formula, space group, case, measured, functional, remark, theoretical band gap [eV]
Ga4S4TeSe, Cm, -, -, HSE06+D3, -, 0.95
P, "P2/m, #10", -, "P (black phosphorus (orthorhombic), Cmce): band gap = 0.33 eV (4.4 K, scanning tunneling spectroscopy)", HSE06+D3(BJ), -, 0.00
Ti2Ag, I4/mmm, "-2.25% uniaxial strain along [001], other dimensions held", -, r²SCAN+D3(BJ), -, 0.00
InAl5NAs5, "Pmm2, #25", -, -, r2SCAN meta-GGA, -, 1.05
CdSr2PtO5, Immm, -, -, HSE06 hybrid DFT, -, 1.11
Fr2NiF5, "P4/mmm, #123", lattice parameters set to Fr2PdF5 values, -, DFT (PBEsol), -, 0.00
Ag2CdSnSTe3, "P1, #1", -, -, HSE06 hybrid DFT, -, 0.96
Cr5Ir, "P4/mmm, #123", "biaxial ε_∥ = -3%, (100) plane", -, MS2, doubtful, 0.00
CdZn3S4, "I-42m, #121", -, "Cd0.25Zn0.75S (alloy, P63mc): band gap = 3.2 eV (film, optical absorption)", DFT (PBEsol), -, 1.72
Fe2Mn2Pd3, R3m, -, -, DFT (PBEsol), not the ground state, 0.00
PbGe3C2, "P3m1, #156", "biaxial ε_∥ = -0.75%, (11-20) plane", -, HSE06 hybrid DFT, -, 0.00
MnCo2Pd9, "P4/mmm, #123", -, -, HSE03, -, 0.00
TaTi4S7Se3, P3m1, on the lattice of TaSn4S7Se3, -, MS0, -, 0.00
Ge2SiC, "R3m, #160", -, -, OFR2, -, 0.00
TaVIr2, "I4mm, #107", -, -, DFT-LDA, -, 0.00
BaHgCu2P2, "P-3m1, #164", -, -, HSE06 hybrid DFT, -, 0.00
C12H12Cl4AgN2, "P-1, #2", lattice parameters set to C12H12Cl4CuN2 values, -, r²SCAN+D3(BJ), "doubtful: a missing or small moment may come from starting with too little spin, or none", 0.00
Mg4La2PtLi, "Amm2, #38", -, -, r²SCAN+SOC, -, 0.00
TiPt2S3Se3, "R3, #146", lattice parameters set to TiSn2S3Se3 values, -, B1WC, -, 1.72
SrMg2NiF8, P2/m, -, -, HISS, -, 7.97
C2H4Sb4, "Cc, #9", under 3 GPa, -, HSE06+D3(BJ), -, 0.00
Ti6Fe7, "R-3m, #166", -, -, r²SCAN-L, doubtful, 0.00
NpCl4, "I41/amd, #141", -, -, HSE06 hybrid DFT, doubtful, 2.43
La2CdZnP2O2, "P-4m2, #115", lattice parameters set to La2CdZnAs2O2 values, -, sX-LDA, -, 1.58